Crystal & Symmetry & Case & Method & Remark & Result & experimental value \\
\hline
FeBi$_{2}$ScO$_{6}$ & #146 & +1.5% biaxial strain in the (0001) plane & PBEsol & not the ground state & lattice parameter a 5.725 Å; c-axis length 13.90 Å; ρ 7.758 g/cm3; avg. NN distance r$_{NN}$ 2.063 Å; shortest O nearest-neighbour distance 1.963 Å; longest center-to-vertex distance in the O coordination polyhedron 2.538 Å & - \\
BaGeF$_{6}$ & #166 & +1.6% biaxial strain in the (0001) plane & PBE & - & lattice parameter a 7.617 Å; c-axis length 7.161 Å; ρ 4.485 g/cm3; avg. NN distance r$_{NN}$ 1.969 Å; shortest F nearest-neighbour distance 1.838 Å; longest center-to-vertex distance in the F coordination polyhedron 1.838 Å & unstrained BaGeF6 (BaSiF6 type, R-3m): a = 7.3, c = 7.11 Å; unstrained BaGeF6 (R-3m): density = 4.56 g/cm³ \\
Al$_{2}$NiCo & #10 & -0.75% biaxial strain in the (010) plane & PBEsol & - & lattice parameter a 4.135 Å; b-axis lattice constant 2.712 Å; c-axis length 4.624 Å; ρ 5.923 g/cm3; avg. NN distance r$_{NN}$ 2.460 Å; shortest Al nearest-neighbour distance 2.460 Å & - \\
Cs2Pb2Br3I3 & Pmmm & - & PBEsol & - & lattice parameter a 5.846 Å; b-axis lattice constant 6.080 Å; c-axis length 12.57 Å; ρ 4.834 g/cm3; avg. NN distance r$_{NN}$ 3.242 Å; shortest Cs nearest-neighbour distance 4.196 Å & - \\
RbCs$_{2}$F$_{3}$ & #139 & +1.2% biaxial strain in the (110) plane & PBE & - & lattice parameter a 4.261 Å; c-axis length 18.21 Å; ρ 4.101 g/cm3; avg. NN distance r$_{NN}$ 2.942 Å; shortest Rb nearest-neighbour distance 2.898 Å; longest center-to-vertex distance in the Rb coordination polyhedron 3.042 Å & - \\
ZrMn6Ga2Sn4 & P6/mmm & - & PBE & - & lattice parameter a 5.347 Å; c-axis length 8.759 Å & - \\
VCrO$_{4}$ & #65 & -1% uniaxial strain along [001] & PBE & - & lattice parameter a 6.380 Å; b-axis lattice constant 6.452 Å; c-axis length 2.853 Å; ρ 4.721 g/cm3; avg. NN distance r$_{NN}$ 1.914 Å; shortest O nearest-neighbour distance 1.914 Å & - \\
NiAs-type MnSe & #194 & +3% biaxial strain in the (0001) plane & PBE & - & lattice parameter a 3.898 Å; c-axis length 6.026 Å; ρ 5.610 g/cm3; avg. NN distance r$_{NN}$ 2.708 Å; shortest Se nearest-neighbour distance 2.708 Å; longest center-to-vertex distance in the Se coordination polyhedron 2.708 Å & unstrained MnSe (Fm-3m): density = 5.59 g/cm³; unstrained MnSe (NiAs type, P63/mmc): a = 3.87, c = 6.3 Å (powder, 4.2 K, neutron diffraction) \\
CsSbP$_{2}$O$_{8}$ & #147 & -1.6% uniaxial strain along [0001] & PBEsol & - & lattice parameter a 4.867 Å; c-axis length 9.061 Å; ρ 3.973 g/cm3; avg. NN distance r$_{NN}$ 1.704 Å; shortest Cs nearest-neighbour distance 3.095 Å; longest center-to-vertex distance in the Cs coordination polyhedron 3.095 Å & unstrained CsSbP2O8 (P-3): a = 4.825, c = 9.226 Å (293 K, diffraction) \\
AuSn2 & Pbca & -0.75% biaxial strain in the (001) plane & PBE & - & lattice parameter a 6.998 Å; b-axis lattice constant 7.107 Å; c-axis length 12.22 Å; ρ 9.491 g/cm3; avg. NN distance r$_{NN}$ 2.780 Å; shortest Au nearest-neighbour distance 2.777 Å & AuSn2 (Pbca): a = 6.909, b = 7.037, c = 11.789 Å (diffraction, on the paper's own axes); unstrained AuSn2 (ε, orthorhombic, Pbca): density = 10.07 g/cm³ \\
HgCdSSe & #156 & -2% biaxial strain in the (0001) plane & PBEsol & - & lattice parameter a 4.153 Å; c-axis length 7.038 Å; ρ 6.698 g/cm3; avg. NN distance r$_{NN}$ 2.547 Å; shortest Cd nearest-neighbour distance 2.519 Å; longest center-to-vertex distance in the Cd coordination polyhedron 2.602 Å & - \\
GeSiCSn & P-4m2 & - & PBE & - & lattice parameter a 3.696 Å; c-axis length 10.96 Å; ρ 5.135 g/cm3; avg. NN distance r$_{NN}$ 2.227 Å & - \\